First-principles data

Task: estimate the SCAN result for orthorhombic perovskite ScSmO3.
Answer: elastic constant C33 305 GPa, elastic constant C44 91.5 GPa and elastic constant C66 109 GPa

Task: estimate the vdW-DF-cx result for cubic BN (space group F-43m).
Answer: formation energy -1.36 eV/atom
Experimentally, BN (F-43m) has a formation enthalpy of -266.9 kJ/mol (powder, 298.15 K, fluorine bomb calorimetry).

Q: What does r2SCAN+D4, Reuss's bound, as under hydrostatic pressure give for tetragonal Li2B4O7 (space group I41cd)?
A: The bulk modulus is 40 GPa.

Q: What does PBE0 give for B2 LuIr (space group Pm-3m)?
A: The spin moment of Ir is 0.00 μB.

Q: What does r2SCAN+rVV10 with independent particles and HSE06's gap, where absorption reaches 1 per μm give for orthorhombic SbSBr (space group Pnma) (after r2SCAN+rVV10 structural relaxation) (remark: by direct transitions alone, 0.24 eV above the indirect gap)?
A: The calculated optical gap is 2.63 eV.
In the lab, it shows an optical gap of 2.2 eV (approximate, light absorption).

Task: estimate the r2SCAN result for orthorhombic In4Ba5Te4S7 (space group Imm2).
Answer: cohesive energy 4.03 eV per atom

Q: What does rev-vdW-DF2 give for B2 CoTi?
A: The lattice constant a is 2.959 Å.
In experiments on CoTi (Pm-3m), a = 3 Å (cP2).

Q: What does AM05 give for C54 TiSi2 (space group Fddd)?
A: The isotropic shear modulus is 123 GPa, the isotropic Young's modulus is 293 GPa, the isotropic Poisson's ratio is 0.191, the elastic constant C11 is 350 GPa, the elastic constant C12 is 32.8 GPa and the elastic constant C13 is 87.9 GPa.
Experimentally, TiSi2 (Fddd) has a shear modulus of 115 GPa, a Young's modulus of 272 GPa (293 K) and a Poisson's ratio of 0.24.